Computed values

With r2SCAN meta-GGA, we obtain for orthorhombic PtSbSi in Pbca a calculated bandgap of 0.21 eV. With DFT (PBE), we obtain for tetragonal AgB2CuS4 in I-4 a volume of 15.4 A^3/atom. With PBE+U, we obtain for LiMn2Cr3O8 in R3m (remark: the magnetic order is undecided) a maximum local moment m_max of 4.01 Bohr magnetons, a magnetisation μ0M of 1.31 T and an E(lowest non-FM order) − E(FM) of 0.0 meV per magnetic atom. Calculations on rhombohedral IrPtRh2 in R3m with r2SCAN meta-GGA yield a ΔHf of 0.01 eV atom⁻¹. With r2SCAN meta-GGA, we obtain for CaIr2P2 in I4/mmm (no spin) a volume of 15.6 A^3/atom. Experimentally, CaIr2P2 (P3221) has a volume of 17.74 Å³/atom (diffraction). Calculations on half-Heusler MgPdSb in F-43m with r2SCAN meta-GGA yield a shear modulus G of 31.9 GPa and a tensile modulus of 86 GPa. Calculations on monoclinic iodine pentoxide in P2_1/c with r2SCAN+rVV10 yield a volumetric mass density of 5.29 g/cm³, a decomposition energy ΔEd (compound minus competing phases) of -59 meV atom⁻¹ and a crystal binding energy relative to isolated atoms of 2.74 eV atom⁻¹. In the lab, it shows a density of 5.08 g/cm³. Calculations on monoclinic NaSbSe2 in C2/c with r2SCAN meta-GGA yield a volume of 27.4 A^3/atom. With r2SCAN meta-GGA, we obtain for tetragonal Ga9Gd2Ir2Ru3 in I4/mmm a net spin moment of 1.00 μ_B/atom. Calculations on cubic K3MnSe4 in I-43m with r2SCAN meta-GGA yield a ΔHf of -0.99 eV atom⁻¹. Calculations on pyrochlore Lu2Ti2O7 in Fd-3m with HSE06 hybrid DFT yield a calculated bandgap of 4.43 eV. Calculations on rhombohedral AsBeGaTe in R3m with HSE06 hybrid DFT yield a calculated Eg^dir of 1.68 eV. With r2SCAN+rVV10, we obtain for monoclinic F8HfV in C2/c a volumetric mass density of 4.68 g/cm³, a decomposition energy ΔEd (compound minus competing phases) of 48 meV atom⁻¹ and a crystal binding energy relative to isolated atoms of 5.45 eV atom⁻¹. With DD-r2SCANH with spin-orbit coupling, we obtain for 1:2 ordered perovskite barium magnesium tantalate a difference between the lowest direct and fundamental band gaps (E_dir − Eg) in DD-r2SCANH of 0.12 eV. With PBEsol+DMFT at 600 K, we obtain for rhombohedral CrO3V in R3c (double counting: following, kelvin: 600) a magnetic-ion share of the DOS at whichever edge of that gap has the smaller share of 73 %. With r2SCAN meta-GGA, we obtain for hexagonal CdHSbSr in P6_3mc a volume of 24.7 A^3/atom. With DFT (PBE), we obtain for rock-salt ZrN in Fm-3m a ΔHf of -1.73 eV atom⁻¹. Experimentally, it has a formation enthalpy of -87 kcal/mol (298 K). With r2SCAN meta-GGA, we obtain for trigonal zinc sulfate in P3_121 a volumetric mass density of 3.42 g/cm³ and a crystal binding energy relative to isolated atoms of 4.19 eV atom⁻¹. When ZnSO4 (Pnma) is measured, the cohesive energy is 2389 kJ/mol (enthalpy of atomisation at 298.15 K). When ZnSO4 (orthorhombic, Pnma) is measured, the density is 3.8 g/cm³ (298 K). Calculations on tetragonal CrSiZr in P4/nmm with DFT (PBE) yield a shear modulus G of 60 GPa and a tensile modulus of 155 GPa. Calculations on Rb2Zn2W3O12 in R3 with HSE06 hybrid DFT yield a calculated Eg^dir of 5.77 eV. Calculations on NaLiB2O4 in P21/c with r2SCAN meta-GGA yield a volume of 9.8 A^3/atom. With r2SCAN+U, we obtain for Rb2CoO3 in C2/m a maximum local moment m_max of 2.84 Bohr magnetons, a magnetisation μ0M of 0.00 T and an E(lowest non-FM order) − E(FM) of -309 meV per magnetic atom. With r2SCAN meta-GGA, we obtain for tetragonal Mn2N6Th3 in I4/mmm a volume of 14.1 A^3/atom. Calculations on perovskite cesium calcium hydride in Pm-3m with HSE06 hybrid DFT yield a calculated bandgap of 4.30 eV.